Calculated properties

Formula & Space group & System & Functional & Theoretical band gap [eV] & expt. \\
\hline
Sb4SSeTe4 & Pm & sheet, 2 layers & HSE06@PBE & 0.7 & - \\
ordered Rb₀.₅K₀.₅Cl(112̄0) surface & R3̄m & 6.8 Å thick film & PBE0@PBE & 6.1 & - \\
zincblende gallium monoarsenide(110) surface & F4̄3m & 6.0 Å thick film & r2SCAN & 0.5 & bulk GaAs (sphalerite, F-43m): band gap 1.42 eV (298 K) \\
indium monophosphide & - & (110)-cut slab, thickness ≈ 8 Å, As substituted for the outermost P & HSE06 & 1.7 & - \\
AgGaSSe & Cc & (010) surface, 12.3 Å film & HSE06@PBE & 2.3 & AgGaSSe (alloy, I-42d): band gap 2.33 eV (nanostructure, UV-vis absorption edge extrapolation) \\
CaGeSi & R3m & (11-20) surface, 5.9 Å film & PBE & 0.0 & - \\
tellurium(IV) oxide & P4₃2₁2 & - & HSE06 & 4.1 & optical gap 3.5 eV \\
BiSb₃Se₃Te₃ & - & free-standing 2D crystal & HSE06 & 0.6 & - \\